Ca2Sn3Al (Cm) | PBEsol (remark: without LO-TO splitting) | highest optical phonon frequency at Γ: 240 cm⁻¹
LuNbGe4 (#38), using the LuHfGe4 cell parameters | PET-OMAD-S (machine-learned potential) (remark: without LO-TO splitting) | highest optical phonon frequency at Γ: 223 cm⁻¹
ordered In0.75Al0.25As0.75Sb0.25 (#25) | PET-MAD-S 1.6 (machine-learned potential) (remark: without LO-TO splitting) | highest optical phonon frequency at Γ: 338 cm⁻¹
PbCd5Te6 (#146) | PBEsol (remark: without LO-TO splitting) | highest optical phonon frequency at Γ: 153 cm⁻¹
Ba2H3Br (#164) | HSE06 (remark: without LO-TO splitting) | highest optical phonon frequency at Γ: 896 cm⁻¹
LaZnGa (#129) | PET-OMAD-S (machine-learned potential) (remark: without LO-TO splitting) | highest optical phonon frequency at Γ: 186 cm⁻¹
PtCu3 (#221), uniaxial strain ∥ [110]: +1% | PET-OMAD-S (machine-learned potential) (remark: without LO-TO splitting) | highest optical phonon frequency at Γ: 234 cm⁻¹
Sc2Ru4BCSi2 (#38) | PET-OMat-S (machine-learned potential) (remark: without LO-TO splitting) | highest optical phonon frequency at Γ: 537 cm⁻¹
Cs3K2AgSb2 (#166), -3% (0001) biaxial strain | PBEsol (remark: without LO-TO splitting) | highest optical phonon frequency at Γ: 180 cm⁻¹
ordered Rb0.5K0.5NaSe (#99) | r²SCAN (remark: without LO-TO splitting) | highest optical phonon frequency at Γ: 205 cm⁻¹
V4CrFe (#123), (001)-plane biaxial strain: +2%, cell clamped out of plane | PET-OMAD-S (machine-learned potential) (remark: without LO-TO splitting) | highest optical phonon frequency at Γ: 307 cm⁻¹
CsHI2 (#15) | r2SCAN+rVV10 (remark: without LO-TO splitting) | highest optical phonon frequency at Γ: 828 cm⁻¹
ZrSnPt3Se10 (#156), at p = 6 GPa | r2SCAN+D3(BJ) (remark: without LO-TO splitting) | highest optical phonon frequency at Γ: 279 cm⁻¹
Fe3Ge (#221), -3% strain along [111], no Poisson relaxation | SevenNet-0 (machine-learned potential) (remark: without LO-TO splitting) | highest optical phonon frequency at Γ: 230 cm⁻¹
Ti3Mg2 (R-3m) | PET-OMat-S (machine-learned potential) (remark: without LO-TO splitting) | highest optical phonon frequency at Γ: 297 cm⁻¹
TiNbMoIr (#216) | r²SCAN (remark: without LO-TO splitting) | highest optical phonon frequency at Γ: 252 cm⁻¹
Sn4TiS4Se6 (P3m1), at 2 GPa | r2SCAN+D3(BJ) (remark: without LO-TO splitting) | highest optical phonon frequency at Γ: 347 cm⁻¹
InGaZnO4 (#160), uniaxial strain ∥ [0001]: -2% | r²SCAN (remark: without LO-TO splitting) | highest optical phonon frequency at Γ: 668 cm⁻¹
GaGe2Bi (#122) | r²SCAN (remark: without LO-TO splitting) | highest optical phonon frequency at Γ: 264 cm⁻¹
C40 VSi2 (P6222) | HSE06 (remark: without LO-TO splitting) | highest optical phonon frequency at Γ: 449 cm⁻¹
CaSrAgGa (F-43m) | PET-OMAD-S (machine-learned potential) (remark: without LO-TO splitting) | highest optical phonon frequency at Γ: 158 cm⁻¹
TlSbF4 (#5), -1% (001) biaxial strain | HSE06 (remark: without LO-TO splitting) | highest optical phonon frequency at Γ: 526 cm⁻¹
ordered Sn0.375Ge0.375Si0.25 (#25) | GFN1-xTB (tight binding) (remark: without LO-TO splitting) | highest optical phonon frequency at Γ: 363 cm⁻¹
Zn6S3Se2Te (#156) | Stillinger-Weber (force field) (remark: without LO-TO splitting) | highest optical phonon frequency at Γ: 449 cm⁻¹
MgAlIn2 (#119), (001)-plane biaxial strain: +3%, cell clamped out of plane | HSE06 (remark: without LO-TO splitting) | highest optical phonon frequency at Γ: 176 cm⁻¹
MgScIrGe (#216) | MACE-MPA-0 (machine-learned potential) (remark: without LO-TO splitting) | highest optical phonon frequency at Γ: 312 cm⁻¹
MoAu2Cu (#123) | PET-OMat-S (machine-learned potential) (remark: without LO-TO splitting) | highest optical phonon frequency at Γ: 186 cm⁻¹
Cd2Sn2As2BiSb (#5), uniaxial strain ∥ [100]: +1.2% | SevenNet-l3i5+D3(BJ) (machine-learned potential) (remark: without LO-TO splitting) | highest optical phonon frequency at Γ: 196 cm⁻¹
rhombohedral WS2, +1.5% (0001) biaxial strain | r2SCAN+D3(BJ) (remark: without LO-TO splitting) | highest optical phonon frequency at Γ: 430 cm⁻¹; vs experiment: unstrained WS2 (P63/mmc): highest zone-centre phonon = 438.3 cm⁻¹ (powder, 300 K, infrared reflectance)
FeB-type HfSi | PET-OMAD-S (machine-learned potential) (remark: without LO-TO splitting) | highest optical phonon frequency at Γ: 395 cm⁻¹
ordered Cu5Sn0.5Ge0.5 (#12) | PET-OMat-S (machine-learned potential) (remark: without LO-TO splitting) | highest optical phonon frequency at Γ: 232 cm⁻¹
MgHfPtZn (#216), at p = 10 GPa | HSE06 (remark: without LO-TO splitting) | highest optical phonon frequency at Γ: 300 cm⁻¹